Calculated properties

Within HSE06 hybrid DFT, LiMg$_{2}$AlTeSe$_{3}$ [#31] is found to have a theoretical direct band gap of 3.65 eV.
Within HSE06 hybrid DFT, Sm$_{2}$NaRbO$_{4}$ [P6$_{3}$/mmc, #194] (remark: 4f levels left out) is found to have a theoretical direct band gap of 5.38 eV and a theoretical energy gap including spin-orbit interaction of 5.32 eV.
NaGaPO$_{4}$F [C2/c, #15] was studied in HSE06 hybrid DFT, where its theoretical direct band gap equals 6.33 eV.
Within HSE06 hybrid DFT, PaGa$_{3}$Ba$_{3}$Ge$_{2}$O$_{14}$ [P321, #150] is found to have a theoretical direct band gap of 5.32 eV.
In$_{2}$RbCsTe$_{4}$ [P4/nbm, #125] was studied in HSE06 hybrid DFT, where its theoretical direct band gap equals 1.87 eV and its theoretical energy gap including spin-orbit interaction equals 1.57 eV.
In the lab, Sb1 Si1 Te3 (R-3) shows a band gap of 0.6 eV (powder, optical absorption edge). Sb1 Si1 Te3 [R-3, no. 148] was studied in HSE06 hybrid DFT, where its theoretical direct band gap equals 0.98 eV and its theoretical energy gap including spin-orbit interaction equals 0.71 eV.
Within r²SCAN+rVV10, (H2S)(As4S4) [P-1] (no spin) is found to have a theoretical direct band gap of 2.16 eV.
Within r²SCANh, TaAlN$_{2}$ [P6$_{3}$/mmc, #194] is found to have a theoretical direct band gap of 2.20 eV, a theoretical energy gap including spin-orbit interaction of 1.68 eV, a density of 10.47 g/cm3 and an energy relative to competing phases of 107 meV/atom.
Within r²SCANh, PdSr$_{4}$Se$_{3}$ [R$\bar{3}$m, #166] is found to have a theoretical direct band gap of 1.58 eV, a theoretical energy gap including spin-orbit interaction of 1.51 eV, a density of 4.70 g/cm3 and an energy relative to competing phases of 63 meV/atom.
AlBiBa$_{2}$O$_{6}$ [P2$_{1}$/m, #11] was studied in HSE06 hybrid DFT, where its theoretical direct band gap equals 2.47 eV and its theoretical energy gap including spin-orbit interaction equals 2.46 eV.
Experimentally, KTa0.5Nb0.5O3 (alloy) has a band gap of 3.6 eV. Within HSE06 hybrid DFT, NbTaK$_{2}$O$_{6}$ [P4mm, #99] is found to have a theoretical direct band gap of 3.23 eV and a theoretical energy gap including spin-orbit interaction of 3.18 eV.
Sr2NiMoO6 [I4/m] was studied in r²SCAN+U, where its theoretical direct band gap equals 2.58 eV.
Within HSE06 hybrid DFT, Hf$_{2}$Ba$_{3}$O$_{7}$ [I4/mmm, #139] is found to have a theoretical direct band gap of 5.29 eV.
TiMgLiSbO$_{6}$ [R3, #146] was studied in HSE06 hybrid DFT, where its theoretical direct band gap equals 4.98 eV.
AmZnCsSe$_{2}$S [Cmcm, #63] was studied in HSE06 hybrid DFT, where its theoretical direct band gap equals 1.61 eV.
Within HSE06 hybrid DFT, Be4Sb2Te3 [I41/amd] is found to have a theoretical direct band gap of 1.68 eV and a theoretical energy gap including spin-orbit interaction of 1.35 eV.
Within r²SCAN+rVV10, Gd5IrSb4 [I4/m] is found to have a theoretical direct band gap of 0.26 eV.
Li2HgSiO4 [I-42m] was studied in r2SCAN meta-GGA, where its theoretical direct band gap equals 2.64 eV.
Experiment gives CdSe (P63mc) a band gap of 1.73 eV (bulk). hexagonal CdSe was studied in HSE06 hybrid DFT, where its theoretical direct band gap equals 1.58 eV.
Within HSE06 hybrid DFT, Ta$_{2}$Cd$_{4}$O$_{9}$ [P$\bar{3}$c1, #165] is found to have a theoretical direct band gap of 3.94 eV and a theoretical energy gap including spin-orbit interaction of 3.88 eV.
Ni$_{3}$MgLi$_{2}$O$_{8}$ [P6$_{3}$mc, #186] was studied in HSE06 hybrid DFT, where its theoretical direct band gap equals 2.75 eV.
Within HSE06 hybrid DFT, In$_{2}$Ge$_{2}$S$_{5}$ [P$\bar{3}$m1, #164] is found to have a theoretical direct band gap of 1.19 eV.
Within HSE06 hybrid DFT, MgLa$_{2}$SiO$_{6}$ [R$\bar{3}$, #148] is found to have a theoretical direct band gap of 5.61 eV and a theoretical energy gap including spin-orbit interaction of 5.41 eV.
As$_{4}$S$_{29}$ [P1, #1] was studied in HSE06 hybrid DFT, where its theoretical direct band gap equals 3.31 eV.
InBeGeN$_{3}$ [Cc, #9] was studied in HSE06 hybrid DFT, where its theoretical direct band gap equals 3.05 eV and its theoretical energy gap including spin-orbit interaction equals 3.04 eV.
Si3O3N2 [Cc] was studied in HSE06 hybrid DFT, where its theoretical direct band gap equals 6.58 eV.
Y2BiO3Cl3 [P21/m] was studied in PBE0, where its theoretical direct band gap equals 6.32 eV and its density equals 4.91 g/cm3.
VPb$_{2}$O$_{4}$ [P4$_{2}$/mbc, #135] was studied in HSE06 hybrid DFT, where its theoretical direct band gap equals 2.49 eV.
SnTiMg$_{2}$As$_{4}$ [I$\bar{4}$2m, #121] was studied in HSE06+D3, where its theoretical direct band gap equals 1.29 eV, its density equals 4.23 g/cm3 and its energy relative to competing phases equals 283 meV/atom.
HgBaS$_{2}$ [I4/mcm, #140] was studied in r²SCAN+rVV10, where its theoretical direct band gap equals 2.13 eV.
Ba5Ta2O10 [C2] was studied in HSE06 hybrid DFT, where its theoretical direct band gap equals 4.28 eV and its theoretical energy gap including spin-orbit interaction equals 4.18 eV.
Within HSE06 hybrid DFT, CrSi$_{11}$O$_{25}$ [C2, #5] is found to have a theoretical direct band gap of 4.25 eV.